| Crystal | Space group | experimental value | Functional | Result |
|---|---|---|---|---|
| zircon-type ScAsO4 | I41/amd | - | HSE06 | highest Γ-point phonon frequency without LO–TO splitting (HSE06) 930 cm-1; maximum IR mode intensity calculated with HSE06 1726 km/mol per formula unit; volume-normalised total infrared band strength at the HSE06 level 70.55 km/mol per Å³; fraction of the total IR intensity in the strongest line (HSE06) 35 %; strongest IR-active phonon frequency from the HSE06 hybrid functional 807 cm-1 |
| GdNi3 | R-3m, rhombohedral | volume = 14.70 Å³/atom (diffraction) | r²SCAN, at 300 K with vibrations | V(300 K) from r2SCAN with phonon contributions 14.43 Å^3/atom |
| LaBi2O4Cl | P4/mmm | - | r²SCAN+rVV10 | bulk modulus K 76 GPa |
| BaSrHfZrO6 | F-43m, cubic | - | G0W0@r²SCAN (with r²SCAN's spin-orbit coupling added) | smallest direct bandgap in single-shot GW (G₀W₀) with spin–orbit effects 5.54 eV; calculated ΔEg (direct minus fundamental, SOC-corrected G0W0) 0.00 eV |